First-principles data

Al$_{2}$PbBr$_{6}$ (R3) | HSE06+D3 | volume: 35.7 Å^3/atom
In$_{2}$Ga$_{2}$AsP$_{3}$ (R3m), under 0.5 GPa | hybrid DFT (HSE06) | volume: 23.7 Å^3/atom
Hf$_{3}$VP$_{4}$ (P3m1) | hybrid DFT (HSE06) (remark: doubtful) | volume: 17.4 Å^3/atom
HfTaGe (P4/nmm) | hybrid DFT (HSE06) | volume: 18.3 Å^3/atom
HfZnAl$_{2}$ (I4/mmm) | SevenNet-l3i5 (machine-learned potential) | volume: 17.1 Å^3/atom
PdAuNi$_{2}$Sn$_{8}$ (I4/mmm) | PET-OMat-S (machine-learned potential) | volume: 22.9 Å^3/atom
AgP$_{2}$ (P2$_{1}$/c), biaxially strained by +2% in the (100) plane | DFT (r2SCAN) | volume: 19.4 Å^3/atom [measured: unstrained AgP2 (P21/c): volume 18.76 Å³/atom (diffraction)]
Ca$_{2}$ScO$_{3}$ (Immm) | hybrid DFT (HSE06) | volume: 12.6 Å^3/atom
Li$_{2}$CdGeSe$_{2}$S$_{2}$ (P1) | MACE-MPA-0 (machine-learned potential) | volume: 24.0 Å^3/atom
GaAlAsSb (Pmm2) | DFT (r2SCAN) | volume: 25.9 Å^3/atom
Ta$_{3}$PdZn$_{2}$ (P4/mmm) | DFT (r2SCAN) | volume: 16.1 Å^3/atom
SrMgC$_{2}$O$_{6}$ (R$\bar{3}$) | r²SCAN+D3(BJ) | volume: 11.3 Å^3/atom
NbNiCuIn (F$\bar{4}$3m) | BLYP | volume: 15.8 Å^3/atom
Ti$_{2}$Pt$_{2}$Pd$_{2}$InAl (P$\bar{4}$m2) | MACE-MPA-0 (machine-learned potential) (remark: doubtful: it relaxed to a cell whose proportions differ from the given one's by over 8%) | volume: 16.0 Å^3/atom
TaIr5 (Cmmm) | r²SCAN+rVV10+SOC | volume: 14.5 Å^3/atom
Ag$_{4}$S$_{3}$O$_{3}$ (P1) | DFT (r2SCAN) | volume: 16.8 Å^3/atom
Pd2Fe7 (P-31m) | HSEsol (remark: doubtful: the cells may be in different spin or electronic states, so their differences needn't come from the stated change) | volume: 12.9 Å^3/atom
RbSnAs (R3m) | DFT (r2SCAN) | volume: 33.9 Å^3/atom
Sr$_{2}$ScAg$_{3}$ (P4/mmm) | DFT (r2SCAN) | volume: 25.8 Å^3/atom
ordered Mg$_{0.5}$Cd$_{0.5}$Te (P$\bar{4}$m2), biaxially strained by -1.5% in the (001) plane | PET-MAD-S 1.6 (machine-learned potential) | volume: 34.1 Å^3/atom
TaNbGaB (Cm) | MS-PBEl | volume: 15.0 Å^3/atom
Co3HoB2 (P6/mmm, no. 191) | DFT-PBEsol | volume: 10.4 Å^3/atom [measured: volume 10.99 Å³/atom (diffraction)]
CoCN$_{2}$ (P6$_{3}$/mmc) | hybrid DFT (HSE06) | volume: 8.8 Å^3/atom
WMo2 (P4/mmm) | PET-OMat-S (machine-learned potential) | volume: 15.9 Å^3/atom
w-BAs, -3% uniaxial strain parallel to [0001] | DFT-PBEsol | volume: 13.3 Å^3/atom [measured: unstrained BAs (F-43m): volume 13.63 Å³/atom (diffraction)]
Au4Sc (I4/m) | PET-MAD-S 1.6 (machine-learned potential) | volume: 17.9 Å^3/atom
L12 Ni3Fe (Pm-3m), +2.4% biaxial strain in the (001) plane | EAM (force field) | volume: 11.2 Å^3/atom [measured: unstrained Ni3Fe (Pm-3m): volume 11.14 Å³/atom (diffraction)]
RbTaO$_{3}$ (Cmmm) | hybrid DFT (HSE06) | volume: 13.9 Å^3/atom [measured: RbTaO3 (C2/m): volume 16.53 Å³/atom (diffraction)]
BaK$_{2}$HfSe$_{3}$S (P1) | BEEF-vdW | volume: 34.7 Å^3/atom
TaAlB (Cmcm) | DFT (r2SCAN) | volume: 12.4 Å^3/atom
BeCl$_{2}$ (I$\bar{4}$2d) | MS-B86bl | volume: 23.3 Å^3/atom [measured: BeCl2 (Ibam): volume 22.58 Å³/atom (diffraction)]
trigonal BaSi$_{2}$ (P$\bar{3}$m1), biaxially strained by -1.5% in the (11$\bar{2}$0) plane | MACE-MPA-0 (machine-learned potential) | volume: 25.3 Å^3/atom [measured: unstrained BaSi2 (P-3m1): volume 25.20 Å³/atom (diffraction)]